crystal & symmetry & system & theory & remark & result & experiment \\
\hline
Zn$_{5}$Be$_{5}$S$_{8}$Te$_{2}$ & Cm & neutral Te self-interstitial ($\mathrm{Te_{i}}$), 40-atom cell & DD-r2SCANH & - & calculated largest energy gap near the Fermi level 2.175 eV; calculated gap between the highest occupied and lowest unoccupied levels 2.175 eV & - \\
Al$_{4}$BaSe$_{7}$ & Pc & neutral Al vacancy (VAl) (site 1 of 4), 24-atom cell & DFT-HSE06 & - & calculated largest energy gap near the Fermi level 1.344 eV; calculated gap between the highest occupied and lowest unoccupied levels 1.069 eV; net spin magnetization integrated over the cell 1 μ_B; largest local magnetic moment (spin contribution) 0.440 μ_B & - \\
ordered Cd$_{0.5}$Zn$_{0.5}$S & Cm & - & DFT-HSE06 & - & calculated largest energy gap near the Fermi level 2.546 eV; calculated gap between the highest occupied and lowest unoccupied levels 2.546 eV & - \\
Pb$_{6}$STe$_{5}$ & P$\bar{1}$ & neutral S antisite on the Te site (STe) (site 3 of 3), 24-atom cell & DFT-HSE06 & - & calculated largest energy gap near the Fermi level 1.181 eV; calculated gap between the highest occupied and lowest unoccupied levels 1.181 eV & - \\
MgAl2O4 & I41/amd & - & TASK & - & calculated largest energy gap near the Fermi level 7.926 eV; calculated gap between the highest occupied and lowest unoccupied levels 7.926 eV & - \\
hexagonal WO$_{3}$ & P6/mmm & substitutional Pt on the W site (PtW), 11.1% Pt & revTPSS & - & calculated largest energy gap near the Fermi level 0.320 eV; calculated gap between the highest occupied and lowest unoccupied levels 0.000 eV & WO3 (hexagonal, P6/mmm): optical gap 3.17 eV (nanostructure, hydrothermal nanosheet film grown with 20% ethanol, UV-Vis Tauc plot) \\
Mg2CdZn2O5 & Imm2 & - & GW (G₀W₀@r2SCAN) & - & calculated largest energy gap near the Fermi level 2.278 eV; calculated gap between the highest occupied and lowest unoccupied levels 2.278 eV & - \\
Al$_{3}$Ga$_{5}$Te$_{3}$Se$_{5}$ & P3m1 & substitutional Fe on the Ga site (FeGa) (site 4 of 5), 1 in 15 & HSE06+D3(BJ) & doubtful & calculated largest energy gap near the Fermi level 0.370 eV & - \\
InGaSSe & P2/m & Mg substituting for In, 1 in 8 & DFT-HSE06 & - & calculated largest energy gap near the Fermi level 1.285 eV; calculated gap between the highest occupied and lowest unoccupied levels 0.000 eV & - \\
BeSe & - & As substituting for Se in a sheet, 3.12% As & TASK & - & calculated largest energy gap near the Fermi level 4.061 eV; calculated gap between the highest occupied and lowest unoccupied levels 0.000 eV & - \\
CaGe$_{2}$O$_{5}$ & P$\bar{1}$ & substitutional Zn on the Ge site (ZnGe) (site 3 of 3), 1 in 8 & DFT-HSE06 & doubtful & calculated largest energy gap near the Fermi level 1.856 eV; calculated gap between the highest occupied and lowest unoccupied levels 1.856 eV; net spin magnetization integrated over the cell 2 μ_B; largest local magnetic moment (spin contribution) 0.547 μ_B & - \\
Sb$_{3}$AsSe$_{6}$ & P2$_{1}$/m & - & HSE06+D3(BJ) & - & calculated largest energy gap near the Fermi level 0.403 eV; calculated gap between the highest occupied and lowest unoccupied levels 0.403 eV & - \\
Na$_{2}$CsF$_{3}$ & Immm & substitutional S on the F site (SF) (6-fold site), 1 in 15 & DFT-HSE06 & - & calculated largest energy gap near the Fermi level 3.300 eV; calculated gap between the highest occupied and lowest unoccupied levels 1.931 eV; net spin magnetization integrated over the cell 1 μ_B; largest local magnetic moment (spin contribution) 0.735 μ_B & - \\
Ga$_{2}$Mg$_{3}$O$_{6}$ & R3m & neutral Mg vacancy (VMg) (site 1 of 3), 33-atom cell & revPBE0 & - & calculated largest energy gap near the Fermi level 1.986 eV; calculated gap between the highest occupied and lowest unoccupied levels 0.000 eV; net spin magnetization integrated over the cell 2 μ_B; largest local magnetic moment (spin contribution) 0.667 μ_B & - \\
SnHgAg$_{2}$Se$_{2}$Te$_{2}$ & C2 & substitutional Mn on the Ag site (MnAg), 1 in 8 & HISS & doubtful: the moment doesn't fit the electron count, so bands are partly filled on this k-mesh & calculated largest energy gap near the Fermi level 0.566 eV; calculated gap between the highest occupied and lowest unoccupied levels 0.000 eV; net spin magnetization integrated over the cell 4.5 μ_B; largest local magnetic moment (spin contribution) 4.601 μ_B & - \\
KO2Cl & Cmcm & - & optB86b-vdW & - & calculated largest energy gap near the Fermi level 2.445 eV; calculated gap between the highest occupied and lowest unoccupied levels 2.445 eV & - \\
ordered Mg$_{0.125}$Zn$_{0.875}$O & C2/m & neutral O vacancy (VO) (site 2 of 4), 48-atom cell & DFT-HSE06 & - & calculated largest energy gap near the Fermi level 1.881 eV; calculated gap between the highest occupied and lowest unoccupied levels 1.881 eV & - \\
Al$_3$B$_4$O$_{12}$Tm & R32, No. 155 & neutral vacancy on the B sublattice (V$_{\mathrm{B}}$) (site 1 of 2), 40-atom supercell & HISS & - & calculated largest energy gap near the Fermi level 2.892 eV; calculated gap between the highest occupied and lowest unoccupied levels 1.499 eV; net spin magnetization integrated over the cell 7 μ_B; largest local magnetic moment (spin contribution) 1.983 μ_B & - \\
PdCaO$_{3}$ & Cmcm & neutral O vacancy (VO) (4-fold site), 30-atom cell & DFT-HSE06 & - & calculated largest energy gap near the Fermi level 0.867 eV; calculated gap between the highest occupied and lowest unoccupied levels 0.867 eV & - \\
Ga$_{2}$InAs$_{3}$ & P31m & substitutional Se on the As site (SeAs) (next to 4 Ga), 1 in 18 & DFT-HSE06 & - & calculated largest energy gap near the Fermi level 0.466 eV; calculated gap between the highest occupied and lowest unoccupied levels 0.000 eV & - \\
CsK2CoO2 & I4/mmm & Ba substituting for Cs, 1 in 5 & DFT-PBEsol & doubtful & calculated largest energy gap near the Fermi level 0.685 eV & - \\
BiScMg$_{2}$O$_{6}$ & R3 & substitutional Sn on the Sc site (SnSc), 1 in 7 & SCAN+rVV10 & - & calculated largest energy gap near the Fermi level 2.117 eV; calculated gap between the highest occupied and lowest unoccupied levels 0.000 eV & - \\
c-Zr$_{3}$N$_{4}$ & - & substitutional Gd on the Zr site (GdZr), 1 in 12 & DFT-r2SCAN & - & calculated largest energy gap near the Fermi level 1.048 eV; calculated gap between the highest occupied and lowest unoccupied levels 0.000 eV & undoped Zr3N4 (cubic (c-Zr3N4), I-43d): band gap 1.6 eV \\
SrNaBO$_{3}$ & P2$_{1}$/c & neutral B vacancy (VB), 48-atom cell & HSEsol & doubtful & calculated largest energy gap near the Fermi level 2.203 eV & - \\
H$_{4}$CrO$_{2}$Cl$_{2}$ & C2/m & substitutional S on the O site (SO), 1 in 6 & SCAN+rVV10 & not the ground state & calculated largest energy gap near the Fermi level 1.404 eV; calculated gap between the highest occupied and lowest unoccupied levels 1.404 eV & - \\
PtHf$_{3}$Se$_{8}$ & C2/m & neutral Hf vacancy (VHf) (site 1 of 2), 36-atom cell & GW (G₀W₀@r2SCAN) & doubtful & calculated largest energy gap near the Fermi level 0.725 eV & - \\
TiNa$_{2}$F$_{6}$ & P$\bar{3}$1m & - & DFT-HSE06 & - & calculated largest energy gap near the Fermi level 7.190 eV; calculated gap between the highest occupied and lowest unoccupied levels 7.190 eV & - \\
SbSeI & P2$_{1}$/c & substitutional Br on the I site (BrI), 1 in 12 & HSE06@PBE & - & calculated largest energy gap near the Fermi level 1.893 eV; calculated gap between the highest occupied and lowest unoccupied levels 1.893 eV & undoped SbSeI (Pnma): band gap 1.7 eV (single crystal, indirect) \\
antifluorite Na$_{2}$Se & - & - & TASK & - & calculated largest energy gap near the Fermi level 4.589 eV; calculated gap between the highest occupied and lowest unoccupied levels 4.589 eV & - \\
KBiSe2 & R3m & - & DFT-HSE06 & - & calculated largest energy gap near the Fermi level 1.625 eV; calculated gap between the highest occupied and lowest unoccupied levels 1.625 eV & KBiSe2 (R-3m): band gap 1.09 eV (powder, diffuse reflectance) \\
In$_{2}$Sr$_{3}$As$_{4}$ & C2/m & neutral Sr vacancy (VSr) (5-fold site), 27-atom cell & DD-RSH-CAM & - & calculated largest energy gap near the Fermi level 0.559 eV; calculated gap between the highest occupied and lowest unoccupied levels 0.000 eV & - \\
GaAl2AsSb2 & I-4m2 & - & DFT-HSE06 & - & calculated largest energy gap near the Fermi level 1.074 eV; calculated gap between the highest occupied and lowest unoccupied levels 1.074 eV & - \\